First-principles data

Formula & Symmetry & System & Theory & Result & measured \\
\hline
W8Pt & I4/mmm & at 16 GPa & AM05 & DOS within ~0.2 eV of EF 0.792 states/eV per atom & - \\
CO2 & Pa-3 & - & GGA-PBEsol & effective mass of electrons 0.74 m0 & - \\
pyrite-type LiO2 & - & - & WC & average volume per atom 9 Å3/atom & LiO2 (Fm-3m): volume = 8.59 Å³/atom (diffraction) \\
orthorhombic WB & - & under biaxial strain of +1.2% in the (001) plane & r²SCAN & unit-cell parameter a 3.199 Å; b-axis length 8.552 Å; c-axis lattice parameter 3.067 Å; volumetric mass density 15.41 g/cm^3; mean nearest-neighbor separation 2.091 Å; d_min(W–first shell) 2.329 Å & WB (oC8, Cmcm): a = 3.19 Å (on the paper's own axes); unstrained WB (β, Cmcm): density = 16 g/cm³ \\